Simulation summary

## ordered Ga0.5Al0.5N (space group Pmn21, orthorhombic), (100) surface plane, 9.5 Å thin film
GLLB-SC results
theoretical band gap: 4.4 eV

## ordered Ga0.8Al0.2As (space group Cm, monoclinic), (010) surface plane, 4.0 Å thin film
DFT (LDA) results
theoretical band gap: 1.6 eV
experimental value: Ga0.8Al0.2As (alloy, F-43m): band gap 1.76 eV (film, low temperature, -400 mV bias, photocurrent onset)

## RuAl2 (space group I4/mmm, tetragonal), (100) surface plane, 6.2 Å thin film
RPBE results
theoretical band gap: 0.0 eV
experimental value: bulk RuAl2 (Fddd): band gap 0.3 eV (polycrystal, 95% dense, Arrhenius fit of resistivity above 500 K)

## ordered Ca0.5Ba0.5HfO3 (space group Amm2, orthorhombic)
TPSS results
theoretical band gap: 3.9 eV

## silicon(IV) oxide (SiO2) (space group P21, monoclinic), (100) surface plane, 4.4 Å thin film
RPBE results
theoretical band gap: 5.8 eV
experimental value: bulk SiO2 (amorphous, fused silica): band gap 9.0 eV (298 K)

## B1 cadmium monoxide, (110) surface plane, 8.3 Å thin film
PBEsol+SOC results
theoretical band gap: 0.0 eV
experimental value: bulk CdO (Fm-3m): band gap 0.84 eV (100 K, thermoreflectance)

## PtS2 (space group P-3m1), sheet, 2 layers
optB88-vdW results
theoretical band gap: 0.9 eV
experimental value: PtS2 (1T layered, P-3m1): band gap 1.03 eV (few layers, film, 3.8 nm, 77 K, STS)

## PbSnS2 (space group R-3m, rhombohedral), (11-20) surface plane, 4.2 Å thin film
HSEsol results
theoretical band gap: 2.1 eV
experimental value: bulk PbSnS2 (Pnma): optical gap 1.05 eV